{"compound": "lead cobalt vanadium oxide (Pb2CoVO6)", "space_group": "C2/m", "method": "PBE+U", "net moment [μB per atom]": 0.00}
{"compound": "titanium chromium aluminum carbide (TiCr3Al2C2)", "space_group": "P3m1", "system": "uniaxial strain ε = +1.2% along [11-20]", "method": "PBEsol", "lattice constant a [Å]": 2.869, "lattice constant c [Å]": 12.78, "density [g/cm³]": 5.100, "mean distance to the nearest neighbour [Å]": 2.133, "shortest distance from Al to its first shell of neighbours [Å]": 2.636, "longest distance from Al to its first shell of neighbours [Å]": 2.899}
{"compound": "HgSbNI2", "space_group": "Amm2", "method": "r2SCAN", "hole mass (harmonic mean over directions) [m_e]": 0.849}
{"compound": "Ca2Mg2HfScGe4", "space_group": "Amm2", "method": "PBEsol", "lattice constant a [Å]": 4.096, "lattice constant b [Å]": 10.25, "lattice constant c [Å]": 9.793, "density [g/cm³]": 5.192, "mean distance to the nearest neighbour [Å]": 2.713, "shortest distance from Ge to its first shell of neighbours [Å]": 2.448}
{"compound": "scandium aluminum gallium oxide (ScAlGa2O6)", "space_group": "Cm", "method": "PBE", "mean electron mass [electron masses]": 0.35}
{"compound": "ordered Hg0.25Zn0.75S0.5Se0.5", "space_group": "Cm", "method": "PBEsol", "volume [Å³ per atom]": 22.1}
{"compound": "zirconium(IV) selenide (ZrSe2)", "space_group": "P-3m1", "method": "PBE+D3(BJ)", "volume [Å³ per atom]": 24.3}
{"compound": "Li2CoCl4", "space_group": "Cmmm", "method": "r2SCAN+rVV10", "net moment [μB per atom]": 0.43, "experiment": "saturation moment per atom 0.34 μB (powder, in a saturating field, 2.5 K, SQUID magnetisation at 70 kOe)"}
{"compound": "indium gallium zinc oxide (InGaZnO4)", "space_group": "R3m", "method": "PBEsol", "calculated smallest direct gap [eV]": 1.173, "experiment": "InGaZnO4 (R-3m): band gap 3.27 eV (powder, optical gap)"}
{"compound": "α-trisilicon tetranitride", "space_group": "P31c", "method": "TPSS", "calculated band gap [eV]": 4.84, "experiment": "optical gap 5.6 eV (powder, diffuse reflectance edge)"}
{"compound": "Sn2CGe", "space_group": "P-4m2", "method": "optB88-vdW", "lowest optical phonon at the zone centre (negative if imaginary) [cm⁻¹]": 78.56}
{"compound": "strontium cadmium fluoride (SrCdF4)", "space_group": "P4/mmm", "method": "PBE", "density [g/cm³]": 5.005, "mean distance to the nearest neighbour [Å]": 2.433, "lattice constant a [Å]": 4.010, "lattice constant c [Å]": 5.694, "mean distance from the Cd site to its 8 nearest neighbours [Å]": 2.420}
{"compound": "CoCuAl2 intermetallic", "space_group": "P4/mmm", "method": "SevenNet-0 (machine-learned potential)", "remark": "doubtful: it relaxed to a cell whose proportions differ from the given one's by over 8%; without LO-TO splitting", "top optical phonon [cm⁻¹]": 294}
{"compound": "cubic perovskite potassium metatantalate", "system": "uniaxial strain ε = -3% along [111]", "method": "r2SCAN", "remark": "without LO-TO splitting", "top optical phonon [cm⁻¹]": 559, "experiment": "unstrained KTaO3 (Pm-3m): highest zone-centre phonon 543 cm⁻¹ (powder, 300 K, infrared reflectivity)"}
{"compound": "monoclinic cobalt monogermanide", "system": "biaxially strained by -1.6% in the (001) plane", "method": "PBEsol", "lattice constant a [Å]": 11.35, "lattice constant b [Å]": 3.653, "lattice constant c [Å]": 4.918, "density [g/cm³]": 8.699, "mean distance to the nearest neighbour [Å]": 2.346, "shortest distance from Ge to its first shell of neighbours [Å]": 2.327, "experiment": "CoGe (C2/m): a = 11.65, b = 3.807, c = 4.945 Å (on the paper's own axes); unstrained CoGe (Ni3Sn4 type, C2/m): density 8.24 g/cm³ (pycnometric)"}
{"compound": "molybdenum(IV) selenide (MoSe2)", "system": "ultrathin sheet, uniaxial ΔL/L0 = +1.2% along the in-plane direction orthogonal to a shortest lattice vector", "method": "HSE03", "calculated smallest direct gap [eV]": 1.836}
{"compound": "Ti2CN", "space_group": "Cmmm", "method": "r2SCAN", "density of states within about 0.4 eV of the Fermi level [states/eV per atom]": 0.297, "energy relative to the Cm order [meV/atom]": 1.148}
{"compound": "ordered MoS1.5Se0.5", "space_group": "Pmn2_1", "method": "LDA", "remark": "doubtful: it includes the strain energy of another functional's geometry", "energy of formation [eV per atom]": -0.99}
{"compound": "anhydrous calcium sulfate (CaSO4)", "space_group": "F-43m", "method": "PBEsol+D3(BJ)", "remark": "doubtful", "hole mass (harmonic mean over directions) [m_e]": 3.471}
{"compound": "L12 NbCo3", "method": "MACE-MPA-0 (machine-learned potential)", "shear modulus (Hill average) [GPa]": 107.3, "Young's modulus (Hill average) [GPa]": 279.4, "elastic constant C11 [GPa]": 335.4, "elastic constant C12 [GPa]": 185.3, "elastic constant C44 [GPa]": 136.3, "Poisson's ratio (Hill average)": 0.302}
{"compound": "indium gallium nitride (InGa5N6)", "space_group": "Cm", "method": "GFN1-xTB (tight binding)", "volume [Å³ per atom]": 13.6}
{"compound": "Ba2NiMoSe6", "space_group": "Fm-3m", "system": "at 3 GPa", "method": "PBE", "remark": "doubtful", "net moment [μB per atom]": 0.14}
{"compound": "sodium vanadium fluoride (Na2VF6)", "space_group": "C2/m", "method": "PET-OMat-S (machine-learned potential)", "volume [Å³ per atom]": 14.9}
{"compound": "hafnium molybdenum nitride (HfMoN2)", "space_group": "P-3m1", "system": "uniaxial strain ε = +2.25% along [1-100]", "method": "r2SCAN", "lattice constant a [Å]": 3.004, "lattice constant c [Å]": 5.727, "density [g/cm³]": 11.38, "mean distance to the nearest neighbour [Å]": 2.236, "shortest distance from N to its first shell of neighbours [Å]": 2.234, "longest distance from N to its first shell of neighbours [Å]": 2.248}
{"compound": "carborundum (SiC)", "space_group": "P6_3/mmc", "method": "GFN1-xTB (tight binding)", "energy relative to the R3m structure [meV/atom]": 857.4}
{"compound": "hcp zirconium", "method": "EAM (force field)", "elastic constant C44 [GPa]": 30.61, "Poisson's ratio (Hill average)": 0.356, "longitudinal speed of sound in a polycrystal [km/s]": 4.599, "transverse speed of sound in a polycrystal [km/s]": 2.172, "elastic Debye temperature [K]": 255.2, "experiment": "C44 32.14 GPa (α (hcp), single crystal, 298 K, adiabatic), Poisson's ratio 0.34 (polycrystal, crystal bar), longitudinal speed of sound 4.77 km/s (ultrasonic), transverse speed of sound 2250 m/s (hexagonal, 298 K), Debye temperature 290 K (calorimetric, limit T to 0 K)"}
{"compound": "Ag2Ta2P3Cl3", "space_group": "Amm2", "method": "PBE", "volume [Å³ per atom]": 19.8}
{"compound": "ordered Sn0.1Si0.4Ge0.5", "space_group": "I-4", "system": "uniaxial strain ε = +0.8% along [001]", "method": "LDA", "volume [Å³ per atom]": 21.8}
{"compound": "ordered Mg0.8Hg0.2O", "space_group": "Immm", "method": "LDA", "lowest optical phonon at the zone centre (negative if imaginary) [cm⁻¹]": -84.44}
{"compound": "elemental sulfur (S)", "space_group": "P3_121", "system": "biaxially strained by +1.5% in the (0001) plane", "method": "PBE+D3(BJ)", "volume [Å³ per atom]": 24.5, "experiment": "unstrained S (Fddd): volume 25.78 Å³/atom (diffraction)"}
{"compound": "titanium tin carbide (TiSn2C3)", "space_group": "P3m1", "method": "MACE-MPA-0 (machine-learned potential)", "energy of formation [eV per atom]": 0.96}
{"compound": "TiFe5Co6", "space_group": "P2/m", "method": "EAM (force field)", "remark": "without LO-TO splitting", "top optical phonon [cm⁻¹]": 350}